Computed values

[DFT (PBE)] ZrSi2-type hafnium disilicide(130) slab: surface energy = 1.52 J/m²
[r2SCAN meta-GGA] CsMoTeO6 (C2): formation energy = -1.77 eV per atom
[r2SCAN] sodium-doped CdTe with a dopant concentration of 10^17.75 cm⁻³, grown at 1000 °C and anion share 1 (remark: in holes, at the solubility limit): log10 of the doping limit per cm³ = 19.81
[r2SCAN+rVV10] Bi2O2Se (I4/mmm), (001) surface: electron affinity by the slab's functional = 4.66 eV, ionisation energy by the slab's functional = 5.52 eV [measured: Bi2O2Se (I4/mmm): ionisation energy = 5.1 eV (n-type, valence band level)]
[DFT (PBE)] CoSi2 on Si, type B, 1/3 P in plane 0, doped to 2 × 10²⁰ cm⁻³: work of separation = 2.44 J/m²
[DD-r2SCANH with spin-orbit coupling] Sn₃Zn₄PbO₁₂ (R3): calculated band gap = 3.19 eV
[r2SCAN meta-GGA] NiRaSi(001) slab (Pnma), spin-unpolarized: work function = 1.98 eV
[a hybrid's calculation of manganese's light (HSE06 ΔSCF on r2SCAN+U's structure, scaled to measurement)] ZnMgCl₄ (I4̄): energy of Mn²⁺'s emission = 2.28 eV
[r2SCAN] niobium-doped WS₂ with a dopant concentration of 10^19.6 cm⁻³, grown at 600 °C and anion share 0 (remark: in holes, at the solubility limit): log10 of the doping limit per cm³ = 19.52
[r2SCAN meta-GGA] ferruccite (sodium tetrafluoroborate): density = 2.63 g/cm³, energy above competing phases = -186 meV/atom, cohesive energy = 4.94 eV/atom [measured: density = 2.47 g/cm³ (orthorhombic)]
[r2SCAN+rVV10] Ti₂PbO₆ (P3̄1m): density = 6.50 g/cm³, energy above competing phases = 14 meV/atom, cohesive energy = 5.92 eV/atom
[G0W0 from r2SCAN] PtNa₂O₂ (Immm): least direct gap by G0W0 from r2SCAN = 3.82 eV, excess of the least direct gap over the band gap by G0W0 from r2SCAN = 0.20 eV
[r2SCAN+rVV10] BaNiPoO6 (P312), (0001) surface, no spin: surface energy = 0.99 J/m²
[r2SCAN meta-GGA] In₃Pd₄Sm (Im3̄m): density = 10.15 g/cm³, energy above competing phases = 116 meV/atom, states at Fermi level = 0.51 per eV per atom
[ΔSCF r2SCAN] NV⁻ defect with three side carbon atoms in cubic SiC strained by (−2, −2, +1)%: zero-phonon line = 1.034 eV
[HSE06 hybrid DFT] Ba11Te9Cl4 (R-3m): calculated least direct gap = 2.96 eV
[r2SCAN+rVV10] β-gold monoselenide: formation energy = -0.09 eV per atom [measured: formation enthalpy = -8.361 kJ/mol (powder, 298.15 K, EMF of solid-state galvanic cells)]
[PBE bands corrected to HSE06 with PBE electron-phonon scattering, in energy-diffusion and device equations] 20 µm of 3C-BN, doped to 2e15 cm⁻³: breakdown voltage = 6480 V
[DFT (PBE)] Al₂PtLi(111) slab (Fm3̄m): surface energy = 1.16 J/m²
[r2SCAN+rVV10] Mo₂SCl₂ (Cmcm): volume = 21.3 Å³ per atom
[r2SCAN] germanium containing 10^20.29 gallium atoms per cm³, grown in a 10^−1.5 bar hydrogen atmosphere at 850 °C and then heat-treated at 650 °C (remark: an upper limit): log10 of the compensating charge per cm³ = 12
[r2SCAN+rVV10] TiHg (P4/nmm): formation energy = -0.07 eV per atom
[HSE06 hybrid DFT] IrMg₂H₇ (Fm3̄m): calculated least direct gap = 3.12 eV
[r2SCAN+rVV10] B2 potassium chloride: density = 2.38 g/cm³, energy above competing phases = 30 meV/atom, cohesive energy = 3.38 eV/atom [measured: KCl (NaCl structure, Fm-3m): cohesive energy = 3.35 eV per atom; KCl (sylvine, Fm-3m): density = 1.98 g/cm³]
[r2SCAN meta-GGA] rubidium hexafluorohafnate (P3̄m1): formation energy = -3.70 eV per atom
[r2SCAN meta-GGA] NiScY (P4/mbm) (remark: the magnetic order is undecided): net magnetic moment = 0.28 μB per atom
[r2SCAN+rVV10] chalcopyrite copper aluminum diselenide (I4̄2d): formation energy = -0.74 eV per atom
[r2SCAN meta-GGA] NdNi2SnSb (P4/nmm) (remark: 4f levels left out): calculated band gap = 0.00 eV
[r2SCAN meta-GGA] Zr3Tc2Ga3B (P63/mcm), (21-30) surface: work function = 4.25 eV
[r2SCAN meta-GGA] rhombohedral cesium lead fluoride: density = 5.97 g/cm³, energy above competing phases = -15 meV/atom, cohesive energy = 3.93 eV/atom [measured: CsPbF3 (Pm-3m): density = 6 g/cm³]
[r2SCAN+rVV10] Ta4N5 (I4/m): volume = 11.1 Å³ per atom
[DFT (PBE)] BeCr(001) slab (P4/mmm), spin-unpolarized: surface energy = 2.60 J/m²